{"formula": "Ga2SSe2", "sg": "Imm2", "case": "neutral selenium-site vacancy, 45-atom cell", "xc": "HSE06", "calculated maximum gap around the Fermi energy [eV]": 2.404, "calculated ε(lowest unoccupied) − ε(highest occupied) [eV]": 2.404}
{"formula": "In3Ga5Se8", "sg": "P3m1", "xc": "HSEsol", "calculated maximum gap around the Fermi energy [eV]": 1.236, "calculated ε(lowest unoccupied) − ε(highest occupied) [eV]": 1.236}
{"formula": "PoSbBr", "sg": "P3m1", "case": "Sc substituting for Po, 1 in 9", "xc": "HSE12", "remark": "doubtful", "calculated maximum gap around the Fermi energy [eV]": 0.603, "calculated ε(lowest unoccupied) − ε(highest occupied) [eV]": 0.603}
{"formula": "Bi2Si3O9", "sg": "P63/m", "case": "Ag substituting for Bi, 1 in 4", "xc": "HSE06", "calculated maximum gap around the Fermi energy [eV]": 3.752, "calculated ε(lowest unoccupied) − ε(highest occupied) [eV]": 1.246, "total spin magnetic moment of the cell [μ_B]": 2, "largest local magnetic moment (spin contribution) [μ_B]": 0.699}
{"formula": "CuIn5S4Se4", "sg": "P-42m", "xc": "HSE06", "calculated maximum gap around the Fermi energy [eV]": 1.355, "calculated ε(lowest unoccupied) − ε(highest occupied) [eV]": 1.355, "observed": "CuIn5S4Se4 (phase not stated): band gap 1.3 eV (film, spray pyrolysis)"}
{"formula": "YLu2ScO6", "sg": "R3", "xc": "vdW-DF-cx", "calculated maximum gap around the Fermi energy [eV]": 4.480, "calculated ε(lowest unoccupied) − ε(highest occupied) [eV]": 4.480}
{"formula": "SrBiAsO5", "sg": "P-1", "case": "sulfur at the oxygen position (site 5 of 5), 1 in 30", "xc": "HSE06", "calculated maximum gap around the Fermi energy [eV]": 4.429, "calculated ε(lowest unoccupied) − ε(highest occupied) [eV]": 4.429}
{"formula": "alpha-Si3N4", "sg": "P31c", "xc": "GW (G0W0 from r²SCAN)", "calculated maximum gap around the Fermi energy [eV]": 6.518, "calculated ε(lowest unoccupied) − ε(highest occupied) [eV]": 6.518, "observed": "optical gap 5.6 eV (powder, diffuse reflectance edge)"}